- rhombohedral double perovskite Ba2BiTaO6, +2% uniaxial strain along [0001], other dimensions held: optB88-vdW directional harmonic mean hole mass ⟨1/mh*⟩⁻¹ 0.443 m₀, strain energy per atom 3.608 meV atom⁻¹, uniaxial stress σ (positive in tension) 3.440 GPa
- SnPtS3Se, free-standing 2D crystal, +1.5% uniaxial strain along a shortest lattice vector: GGA-PBE (remark: doubtful) electron affinity 4.98 eV
- trigonal Mg2Cd2Se3Te in P3m1: r²SCAN directional harmonic mean hole mass ⟨1/mh*⟩⁻¹ 0.488 m₀
- rhombohedral Li2NbOsO6 in R3: PW91 (remark: doubtful: it includes the strain energy of another functional's geometry) enthalpy of formation -1.99 eV atom⁻¹
- tetragonal NaCuSe in P4/nmm, +0.8% biaxial strain in the (110) plane: PET-MAD-S 1.6+D3(BJ) (machine-learned potential) average volume per atom 18.1 Å³ per atom; vs measured: unstrained NaCuSe (P4/nmm): volume 19.11 Å³/atom (diffraction)
- Li3Al2As2 in C2/m: LAK (remark: doubtful: it includes the strain energy of another functional's geometry) enthalpy of formation -0.24 eV atom⁻¹
- β-Sn3N4 in P63/m, -0.75% uniaxial strain along [0001]: GGA-PBE lattice parameter a 8.956 Å, unit cell dimension c 3.446 Å, mass density 5.718 g/cm3, mean NN distance 2.050 Å, shortest center-to-vertex distance in the Sn coordination polyhedron 2.048 Å, longest Sn bond length in the first coordination shell 2.077 Å; vs measured: unstrained Sn3N4 (γ, spinel, Fd-3m): density 7.42 g/cm³
- w-InN: HSE computed band-gap energy 0.57 eV; vs measured: band gap 0.7 eV (photoluminescence)
- ZrSi2O6 in C222: SevenNet-0 (machine-learned potential) average volume per atom 17.7 Å³ per atom
- tetragonal BiOCl in P4/nmm: r2SCAN+D3(BJ) effective mass of electrons 0.37 m₀
- BN in F-43m, +2% biaxial strain in the (001) plane, other dimensions held: GW (G0W0@LDA) computed band-gap energy 5.89 eV; vs measured: unstrained BN (zincblende, F-43m): band gap 6.4 eV (300 K)
- trigonal BaAlSiH in P3m1: GW (G0W0@PBE) computed lowest direct bandgap 1.627 eV
- hexagonal In3Cl2I in P-6m2: GGA-PBE average volume per atom 36.6 Å³ per atom
- δ-TiN, +3.6% shear strain between [110] and [001]: MEAM (force field) strain energy per atom 5.812 meV atom⁻¹, shear stress 5.400 GPa
- wurtzite GaN in P63mc, +1% uniaxial strain along [11-20]: GGA-PBEsol strain energy per atom 1.025 meV atom⁻¹, uniaxial stress σ (positive in tension) 2.817 GPa
- rhombohedral Fe2InO4 in R-3m, no spin: GGA-PBEsol electronic DOS in a window of about ±0.4 eV centered on the Fermi energy 0.868 states/eV per atom
- GeSe, free-standing 2D crystal, +3% uniaxial strain along a shortest lattice vector, other dimensions held: HSE electron affinity 3.39 eV
- tetragonal SnGe5 in I-4m2: GGA-PBE (remark: doubtful: it includes the strain energy of another functional's geometry) enthalpy of formation 0.04 eV atom⁻¹
- tetragonal Bi2CoAlO6 in P4/mmm: GGA-PBE enthalpy of formation -1.46 eV atom⁻¹
- monoclinic ZrS3 in P21/m, -2% biaxial strain in the (001) plane: r2SCAN+D3(BJ) (remark: without LO-TO splitting) highest optical phonon frequency at Γ 537 cm⁻¹; vs measured: unstrained ZrS3 (monoclinic ZrS3 type, P21/m): highest zone-centre phonon 527 cm⁻¹ (Raman spectroscopy)
- monoclinic Ag2TeO3 in C2/m, -3% uniaxial strain along [100]: r2SCAN+D4 effective mass of electrons 1.02 m₀
- orthorhombic ZrNbTi2O8 in C222: revPBE (remark: doubtful) electronic DOS in a window of about ±0.4 eV centered on the Fermi energy 0.353 states/eV per atom, spin polarisation in the vicinity of the Fermi level 34.76 %
- rhombohedral AuAgAl in R3m: GGA-PBEsol average volume per atom 16.4 Å³ per atom
- hexagonal InS in P63/mmc: LDA C33 44.11 GPa, C44 11.04 GPa, Poisson's ratio (Hill) 0.279